Calculated properties

compound, space group, system, functional, remark, result, experimental value
Hf2ZrTiSe8, #12, -, vdW-DF-C09, doubtful: it includes the strain energy of another functional's geometry, E_f -1.34 eV/atom, -
ScZr2Al, #139, -, PBEsol, -, ρ(300 K) 35.7 micro-ohm cm, -
CdHg3O4, #6, -, HSE06+D3(BJ), -, average volume per atom 15.2 Å³ per atom, -
CdZnSn2O6, #146, -, r2SCAN, -, electron band mass 0.21 m₀, -
Sr2AgHg, #38, -, PET-OMAD-S (machine-learned potential), without LO-TO splitting, top zone-centre optical mode 118 cm-1, -
MgSnAsP, I212121, -, r2SCAN, -, calculated energy gap 1.37 eV, -
Ba10SrLa, I4/mmm, -, PBEsol, without LO-TO splitting, top zone-centre optical mode 90 cm-1, -
LaYPd2O5, #6, -, SCAN+rVV10, -, calculated energy gap 1.60 eV, -
TiGeO4, #119, -2% biaxial strain in the (001) plane, r2SCAN, -, "calculated direct gap E_g,dir 3.138 eV", -
rutile TaO2, #136, -, PET-OMat-S (machine-learned potential), without LO-TO splitting, top zone-centre optical mode 671 cm-1, -
CMo2, #164, -, r2SCAN, -, DOS within ~0.4 eV of E_F 0.511 states/eV per atom; highest Γ-point phonon frequency of the simulation cell 652.9 cm-1, -
MgHgTe2, #115, -, HSE06, doubtful: it includes the strain energy of another functional's geometry, "energy of mixing ΔE_mix (reference states: HgTe and MgTe, both in space group F-43m) 8.410 meV per atom", -
CaPdAg4, F-43m, -, HISS, -, frequency of the lowest Γ-point optical mode (negative values denote imaginary frequencies) 35.36 cm-1, -
InAl3P2Sb2, #160, +1.5% biaxial strain in the (0001) plane, r2SCAN0, -, calculated energy gap 2.01 eV, -
GeInSbSe, P3m1, -, rev-vdW-DF2, -, bulk modulus K 29 GPa, -
V2Sn, #139, +2% biaxial strain in the (100) plane, LDA, -, DOS within ~0.2 eV of E_F 0.609 states/eV per atom; mean Fermi velocity ⟨v_F⟩ 3.598 10⁵ m/s; ΔE vs. the undeformed cell 9.911 meV per atom; average in-plane stress (tensile positive) 5.242 GPa, -
CdZnSi2As4, I-4, "+2% biaxial strain in the (100) plane, other dimensions held", PBE0, -, "calculated direct gap E_g,dir 2.032 eV; ΔE vs. the undeformed cell 8.914 meV per atom; average in-plane stress (tensile positive) 3.003 GPa", -
MoPt2, #71, -, LDA, -, average volume per atom 14.6 Å³ per atom, volume = 14.77 Å³/atom (diffraction)
AgCuGa, #187, -, HSE06, -, E_f -0.03 eV/atom, -
NaInSe2, #164, -1% biaxial strain in the (0001) plane, PBEsol, -, average volume per atom 23.5 Å³ per atom, unstrained NaInSe2 (R-3m): volume = 23.79 Å³/atom (diffraction)
SnTiSe2Te2, #10, -, r2SCAN+rVV10, without LO-TO splitting, top zone-centre optical mode 259 cm-1, -
InGaS2, #31, -2.4% uniaxial strain along [010], r2SCAN, -, first-shell S bond distance (max.) 2.524 Å; average lateral strain 2.240 %, -
Ba2Br5, #72, -, PBEsol, -, bulk modulus K 30 GPa, -
Al2NP, P-4m2, "-2.4% uniaxial strain along [100], other dimensions held", PBEsol, doubtful, ρ(300 K) 46.4 micro-ohm cm, -